Simulation summary

Calculations on Zn2GeSiAs4 (I-4, #82) with PBEsol+SOC (remark: doubtful: it includes the strain energy of another functional's geometry) yield an E$_{form}$ of -0.15 eV atom⁻¹.
With DFT-HSE06, we obtain for cubic Co$_{4}$IrSc (F$\bar{4}$3m) a largest single-site spin moment (m$_{max}$) of 2.121 μ_B.
With DFT-PBEsol, we obtain for trigonal Cd$_{3}$S$_{5}$Se$_{3}$Zn$_{5}$ (P3m1) (in the unit cell of Mg$_{3}$Zn$_{5}$S$_{5}$Se$_{3}$) (remark: doubtful) a mean electronic dielectric constant ε$_{∞}$ of 6.676 and a n$_{avg}$ (long-wavelength limit, mean over directions) of 2.584.
With DFT-r2SCAN, we obtain for rhombohedral AlRhSr$_{2}$ (R3m) a calculated band gap of 0.00 eV.
With DFT-r2SCAN, we obtain for In2GaAlP4 (I-4, #82) a length of lattice vector a of 5.691 angstrom, a lattice constant c of 11.30 angstrom, a ρ of 4.085 g cm⁻³, a mean nearest-neighbour distance of 2.417 angstrom and an average bond length from P to its 4 closest atoms of 2.462 angstrom.
With DFT-r2SCAN, we obtain for orthorhombic ordered Ga$_{0.5}$Al$_{0.5}$P (Pmm2) a length of lattice vector a of 3.867 angstrom, a cell length b of 11.60 angstrom, a lattice constant c of 5.461 angstrom, a ρ of 3.227 g cm⁻³ and a mean nearest-neighbour distance of 2.365 angstrom.
Calculations on orthorhombic Nb$_{4}$Ni (Fmmm) (under 12 GPa pressure) with DFT-r2SCAN yield a volume of 15.5 A^3/atom.
Calculations on orthorhombic MgPb$_{2}$S$_{3}$ (Immm) with DFT (LDA) yield a conduction-band effective mass of 0.23 m_e.
With DFT-r2SCAN, we obtain for tetragonal AgAl$_{3}$Ni$_{2}$ (P4/mmm) a volume of 13.2 A^3/atom.
With DFT-r2SCAN, we obtain for orthorhombic Ga$_{2}$IrSc (Cmcm) (under 4.5 GPa pressure) a mean density of states in a window of roughly ±0.2 eV centred on E$_{F}$ of 0.539 states/eV per atom.
With DFT-r2SCAN, we obtain for Mo5GeSi4 (P4/mmm) an E$_{form}$ of 0.01 eV atom⁻¹.
With DFT-r2SCAN, we obtain for trigonal AlAs$_{4}$Bi$_{2}$Ga$_{5}$ (P3m1) an E$_{form}$ of -0.25 eV atom⁻¹.
With DFT-PBEsol, we obtain for monoclinic Ba$_{2}$Se$_{5}$Si (Cm) a v$_{t}$ (polycrystal) of 1.419 km/s and a θ$_{D}$ from elastic constants of 153.7 K.
With DFT-r2SCAN, we obtain for β-CN$_{2}$Sr (+1.8% shear deformation between [11$\bar{2}$0] and [0001]) a strain energy of 0.077 meV per atom and a τ of 0.067 GPa.
With DFT-PBEsol, we obtain for tetragonal MoNi$_{3}$ (I4/mmm) (in the unit cell of MoPt$_{3}$) a mean density of states in a window of roughly ±0.2 eV centred on E$_{F}$ of 1.114 states/eV per atom, a mean carrier speed at the Fermi energy of 2.282 10⁵ m/s and a largest single-site spin moment (m$_{max}$) of 0.000 μ_B.
With DFT-HSE06, we obtain for tetragonal AlHf$_{4}$P (I422) a calculated band gap of 0.00 eV.
With PET-OMAD-S (machine-learned potential), we obtain for NbMo2C2 (R-3m) a bulk modulus K of 262 GPa.
Calculations on orthorhombic Al$_{2}$As$_{3}$BiGa$_{2}$ (Cmm2) with DFT-r2SCAN yield an orientationally averaged effective hole mass (harmonic average) of 0.113 m_e, a modulus of rigidity (Hill average) of 38.94 GPa, an E$_{Hill}$ of 97.07 GPa, a ν (Hill average) of 0.246 and a longitudinal sound velocity v$_{l}$ (polycrystalline) of 4.706 km/s.
With DFT-r2SCAN, we obtain for Cs2ThI2Br4 (C2/m) an ω$_{max}$(Γ) of the simulation cell of 182.7 cm⁻¹ and a mixing energy relative to Cs$_{2}$ThI$_{6}$ and Cs$_{2}$ThBr$_{6}$ in the P$\bar{3}$m1 structure of 2.689 meV per atom.
With DFT-r2SCAN, we obtain for cubic AgBC$_{4}$N$_{4}$ (P$\bar{4}$3m) (uniaxial [001] strain of -1%) (remark: without LO-TO splitting) a highest phonon wavenumber at q = 0 (without LO–TO splitting) of 2321 cm⁻¹.
With DFT (LDA), we obtain for wurtzite GaSb (P63mc) (remark: doubtful: the gap is so narrow that the bands may be crossed or inverted) a calculated E$_{g}$^dir of 0.110 eV. As measured, GaSb (P63mc) has a band gap of 0.84 eV (nanostructure, monochromated valence EELS onset).
With DFT-PBEsol, we obtain for orthorhombic ordered Ga$_{0.75}$Al$_{0.25}$Sb (Pmm2) a lowest q = 0 optical phonon frequency ν$_{opt}$ (minus sign if imaginary) of 51.27 cm⁻¹, a Tr(κ$_{L}$)/3 at 300 K of 29.26 W/m·K and an average κ$_{L}$ at 300 K (isotopically pure) of 29.88 W/m·K.
Calculations on orthorhombic Sc$_{2}$Se$_{3}$ (Pnma) with DFT-HSE06 yield a first-shell Se bond distance (max.) of 3.089 angstrom.
With DFT-r2SCAN, we obtain for orthorhombic InMg$_{3}$Ni$_{2}$Rh$_{2}$ (Fmmm) (biaxially strained by -3% in the (100) plane) a length of lattice vector a of 6.479 angstrom, a cell length b of 8.322 angstrom, a lattice constant c of 8.447 angstrom, a ρ of 7.451 g cm⁻³, a mean nearest-neighbour distance of 2.637 angstrom and a distance from rhodium to the closest atom in its first coordination shell of 2.637 angstrom.
Calculations on Zn4CdS3Se2 (I4mm) with DFT-HSE06 yield a volume of 19.7 A^3/atom.
Calculations on Zr6CuAg (Pm-3) with DFT-r2SCAN yield an E$_{form}$ of 0.00 eV atom⁻¹.
Calculations on tetragonal NbPt$_{4}$W$_{3}$ (I4/mmm) with optPBE-vdW yield an E$_{form}$ of -0.29 eV atom⁻¹.
Calculations on monoclinic AgS$_{2}$Y (P2/m) with DFT-r2SCAN yield a lowest q = 0 optical phonon frequency ν$_{opt}$ (minus sign if imaginary) of 28.89 cm⁻¹, a mean electronic dielectric constant ε$_{∞}$ of 6.182 and a n$_{avg}$ (long-wavelength limit, mean over directions) of 2.486.
Calculations on rhombohedral IO$_{3}$Rb (R3m) with DFT (LDA) yield a volume of 16.2 A^3/atom. Experimentally, IO3Rb (Pm-3m) has a volume of 18.47 Å³/atom (diffraction).
Calculations on powellite (CaMoO$_{4}$) with SCAN yield a calculated E$_{g}$^dir of 3.747 eV. In the lab, it shows a band gap of 3.79 eV (tetragonal scheelite, powder, UV-vis diffuse reflectance).
Calculations on monoclinic PtS$_{2}$Se$_{2}$Sn (C2/m) with r2SCAN+D3(BJ) yield an orientationally averaged effective hole mass (harmonic average) of 0.409 m_e.
Calculations on cubic O$_{8}$TiZn$_{6}$ (Fm$\bar{3}$m) (uniaxial [111] strain of +1.5%) with DFT-r2SCAN (remark: without LO-TO splitting) yield a highest phonon wavenumber at q = 0 (without LO–TO splitting) of 630 cm⁻¹.